* Sr2TiSnO6 (P4/mmm), P4/mmm order with 33% unlike pairs: DFT (PBEsol) configurational energy (Fm-3m ordering taken as zero) 11.71 meV/atom
* In₃GaSe₃S (P3m1): PBE+D3(BJ) (remark: without LO-TO splitting) maximum zone-center phonon frequency (no LO-TO splitting) 275 1/cm
* half-Heusler MgCuBi, +1.5% equibiaxial strain in (110): PET-OMAD-S (machine-learned potential) (remark: without LO-TO splitting) maximum zone-center phonon frequency (no LO-TO splitting) 191 1/cm
* Ge₂SSe (Amm2): DFT-LDA cell volume per atom 20 Å3/atom
* Li₅PS₄Cl₂ (Amm2), -0.5% equibiaxial strain in (001): r2SCAN meta-GGA hole effective mass (harmonic mean over directions) 1.418 mₑ, strain energy per atom 0.283 meV/atom, mean biaxial stress (tension positive) -0.386 GPa
* B2 ruthenium monosilicide: r2SCAN meta-GGA (remark: without LO-TO splitting) maximum zone-center phonon frequency (no LO-TO splitting) 237 1/cm
* InB₂N₃ (P6₃/mmc): rev-vdW-DF2 E_form 1.0 eV atom⁻¹
* SnSiO₄ (P2), +1% equibiaxial strain in (001): DFT (PBE) cell volume per atom 16 Å3/atom
* Nb₂S₃Te (P3m1): DFT (PBEsol) mean density of states in a window of roughly ±0.2 eV centred on E_F 0.954 states/eV per atom
* ScSnSe₂I (I-4m2), +2% strain applied along the [001] axis: DFT (PBE) mean strain normal to the load axis -0.581 %
* Ta₂W₃CrC₆ (Cm): WC (remark: doubtful) mean density of states in a window of roughly ±0.4 eV centred on E_F 0.448 states/eV per atom
* Al₂CS (R3m): SevenNet-l3i5+D3(BJ) (machine-learned potential) G_VRH 52.78 GPa, VRH Young's modulus 136.9 GPa, second-order elastic constant C11 237.7 GPa, second-order elastic constant C12 102.6 GPa, second-order elastic constant C13 42.89 GPa, second-order elastic constant C33 183.3 GPa
* Mg3CdZn4O8 (Pm): MACE-MPA-0+D3(BJ) (machine-learned potential) E_form -2.0 eV atom⁻¹
* hexagonal tungsten monocarbide (P-6m2): r2SCAN meta-GGA cell volume per atom 10 Å3/atom [experimental value: volume = 10.38 Å³/atom (300 K, diffraction)]
* Mo₂Se₃Te (P3m1), -1.5% equibiaxial strain in (0001): PBE+D3(BJ) effective mass of electrons 0.48 mₑ
* SnGe₃Se₄ (Pm), +1.5% strain applied along the [010] axis: rev-vdW-DF2 computed E_g (direct) 0.734 eV
* CsNaCd8Sb6 (Pmmm): DFT (PBEsol) mean density of states in a window of roughly ±0.4 eV centred on E_F 0.180 states/eV per atom
* gallium monosulfide (F-43m): PBE+D3(BJ) cell volume per atom 25 Å3/atom [experimental value: GaS (P63/mmc): volume = 21.57 Å³/atom (diffraction)]
* TaVO₅ (Pm): PET-OMat-S (machine-learned potential) cell volume per atom 13 Å3/atom [experimental value: TaVO5 (Pnma): volume = 16.19 Å³/atom (diffraction)]
* BaSb₂ (P2₁/m), +3% equibiaxial strain in (001): r2SCAN meta-GGA lattice constant a 5.375 angstrom, length of lattice vector b 4.543 angstrom, c lattice constant 9.313 angstrom, D_calc 5.680 g/cm3, average nearest-neighbor distance 3.138 angstrom, minimum distance from Sb to its nearest neighbors 2.922 angstrom
* ZnInAlO₄ (Imma), -1.5% strain applied along the [010] axis: HSE03 computed energy gap 3.7 eV
* Pb₃Se₂Te (Immm): revTPSS cell volume per atom 31 Å3/atom
* 4H-zinc(II) sulfide, +1.6% equibiaxial strain in (0001): Stillinger-Weber (force field) strain energy per atom 2.888 meV/atom, mean biaxial stress (tension positive) 1.467 GPa
* Hg₂SSe (P3m1), -2.4% equibiaxial strain in (0001): DFT (PBEsol) lattice constant a 4.152 angstrom, c lattice constant 7.123 angstrom, D_calc 7.999 g/cm3, average nearest-neighbor distance 2.557 angstrom, minimum distance from S to its nearest neighbors 2.523 angstrom, longest center-to-vertex distance in the S coordination polyhedron 2.553 angstrom